Simulation summary

## CuGaSeTe, atomically thin sheet
WC results
density of states within about 0.2 eV of the Fermi level: 0.524 states/eV per atom

## hexagonal LaPd5 (space group #191), -3% (0001) biaxial strain
DFT-PBE results
density of states within about 0.2 eV of the Fermi level: 0.721 states/eV per atom
energy relative to the unstrained cell: 26.28 meV/atom
mean in-plane stress, positive in tension: -8.210 GPa

## omega-Nb
DFT-r2SCAN results
density of states within about 0.2 eV of the Fermi level: 0.940 states/eV per atom
mean Fermi velocity: 4.899 10⁵ m/s

## orthorhombic CoCu3 (space group #47), +3% biaxial strain in (001), no Poisson relaxation
DFT-PBE results
density of states within about 0.2 eV of the Fermi level: 0.933 states/eV per atom
mean Fermi velocity: 2.824 10⁵ m/s
spin polarisation near the Fermi level: -67.21 %
largest spin moment on one atom: 1.656 μB
energy relative to the unstrained cell: 22.17 meV/atom
mean in-plane stress, positive in tension: 9.303 GPa

## monoclinic NiPTe3 (space group #12)
rev-vdW-DF2 results
density of states within about 0.2 eV of the Fermi level: 0.641 states/eV per atom

## trigonal Cu2MgHfS4 (space group #164)
DFT-PBE results
density of states within about 0.2 eV of the Fermi level: 0.480 states/eV per atom

## L10 AgAu (space group P4/mmm), -1% uniaxial strain along [100]
DFT-PBE results
density of states within about 0.2 eV of the Fermi level: 0.281 states/eV per atom
mean Fermi velocity: 12.44 10⁵ m/s
energy relative to the unstrained cell: 0.389 meV/atom
uniaxial stress, positive in tension: -0.581 GPa

## trigonal Hg2GaAlO4 (space group #164)
DFT (LDA) results
density of states within about 0.2 eV of the Fermi level: 0.467 states/eV per atom

## cubic MgPdZn2 (space group #225)
DFT-PBEsol results
density of states within about 0.2 eV of the Fermi level: 0.279 states/eV per atom
mean Fermi velocity: 11.78 10⁵ m/s

## AuCuO4 (space group Amm2)
DFT-r2SCAN results
density of states within about 0.2 eV of the Fermi level: 0.550 states/eV per atom

## GaFeO3 (space group Pm-3m)
PBE+U results
density of states within about 0.2 eV of the Fermi level: 0.372 states/eV per atom
spin polarisation near the Fermi level: 8.91 %
largest spin moment on one atom: 3.810 μB
lab value: GaFeO3 (Pc2_1n, Pna21): ordered moment 4.5 μB (for Fe, Fe2 site)

## trigonal B2NSb (space group #156)
DFT (LDA) results
density of states within about 0.2 eV of the Fermi level: 0.244 states/eV per atom
mean Fermi velocity: 4.241 10⁵ m/s

## orthorhombic Ru3Co (space group #25)
DFT (LDA) results
density of states within about 0.2 eV of the Fermi level: 1.094 states/eV per atom
mean Fermi velocity: 3.463 10⁵ m/s
largest spin moment on one atom: 0.000 μB

## orthorhombic MgScGe2 (space group #38), -0.8% (001) biaxial strain
DFT (LDA) results
density of states within about 0.2 eV of the Fermi level: 0.438 states/eV per atom
mean Fermi velocity: 4.391 10⁵ m/s

## hexagonal SnWTe4 (space group #187)
rev-vdW-DF2 results
density of states within about 0.2 eV of the Fermi level: 0.389 states/eV per atom

## Ag (space group Fm-3m)
PBE+SOC results
density of states within about 0.2 eV of the Fermi level: 0.280 states/eV per atom
mean Fermi velocity: 13.91 10⁵ m/s

## tetragonal Cd3Ta (space group #139), under 8 GPa
DFT (LDA) results
density of states within about 0.2 eV of the Fermi level: 0.821 states/eV per atom
mean Fermi velocity: 3.561 10⁵ m/s

## ZnAg2Ge (space group Fm-3m), on the lattice of LiAg2Ge
SCAN results
density of states within about 0.2 eV of the Fermi level: 0.290 states/eV per atom
mean Fermi velocity: 9.283 10⁵ m/s

## A15 V3Ga (space group Pm-3n)
RPBE results
density of states within about 0.2 eV of the Fermi level: 1.840 states/eV per atom
spin polarisation near the Fermi level: -3.12 %
largest spin moment on one atom: 0.143 μB

## In2SbBr (space group P-6m2), at 4 GPa
PBE+D3(BJ) results
density of states within about 0.2 eV of the Fermi level: 0.374 states/eV per atom

## tetragonal LaGeSn (space group #119)
r2SCAN+SOC results
density of states within about 0.2 eV of the Fermi level: 0.406 states/eV per atom

## rock-salt TiN, +2% biaxial strain in (001), no Poisson relaxation
DFT-PBE results
density of states within about 0.2 eV of the Fermi level: 0.431 states/eV per atom
mean Fermi velocity: 6.934 10⁵ m/s

## MoVP2Br2 (space group P-6m2), on the lattice of MoVP2Cl2
DFT (LDA) results
density of states within about 0.2 eV of the Fermi level: 0.784 states/eV per atom

## tetragonal TaSi2 (space group #139)
DFT-PBE results
density of states within about 0.2 eV of the Fermi level: 0.284 states/eV per atom
mean Fermi velocity: 7.411 10⁵ m/s
shear modulus (Hill average): 140.9 GPa
Young's modulus (Hill average): 335.5 GPa
elastic constant C11: 272.7 GPa
elastic constant C12: 137.4 GPa
lab value: TaSi2 (P6222): Young's modulus 337 GPa (293 K); TaSi2 (P6422): shear modulus 151 GPa (295 K, resonant ultrasound spectroscopy)

## tetragonal Sr2PbNbO6 (space group #123)
DFT-PBEsol results
density of states within about 0.2 eV of the Fermi level: 0.085 states/eV per atom

## TaMo2B6 (space group P6/mmm)
DFT-PBE results
density of states within about 0.2 eV of the Fermi level: 0.483 states/eV per atom

## rhombohedral RuRh (space group #166)
DFT-PBEsol results
density of states within about 0.2 eV of the Fermi level: 1.068 states/eV per atom
mean Fermi velocity: 5.501 10⁵ m/s
Drude plasma energy (mean over directions): 8.759 eV
Drude plasma energy (in the basal plane): 9.473 eV
Drude plasma energy (along c): 7.118 eV
resistivity times mean free path, ρλ (mean over directions): 4.188 10⁻¹⁶ Ω m²

## hexagonal MoSiC2 (space group #186), +2% (10-10) biaxial strain
DFT (LDA) results
density of states within about 0.2 eV of the Fermi level: 0.378 states/eV per atom

## tetragonal Cr2Fe2C (space group #123)
DFT-r2SCAN results
remark: doubtful
density of states within about 0.2 eV of the Fermi level: 0.824 states/eV per atom

## orthorhombic Au3Cu3Sn2 (space group #38), uniaxially strained by -4.5% along [010]
DFT-PBE results
density of states within about 0.2 eV of the Fermi level: 0.261 states/eV per atom

## orthorhombic NiSi (space group #59), +2.4% (010) biaxial strain
SCAN results
density of states within about 0.2 eV of the Fermi level: 0.271 states/eV per atom
mean Fermi velocity: 6.116 10⁵ m/s

## Zr4AlGe (space group P-6m2)
rSCAN results
density of states within about 0.2 eV of the Fermi level: 0.724 states/eV per atom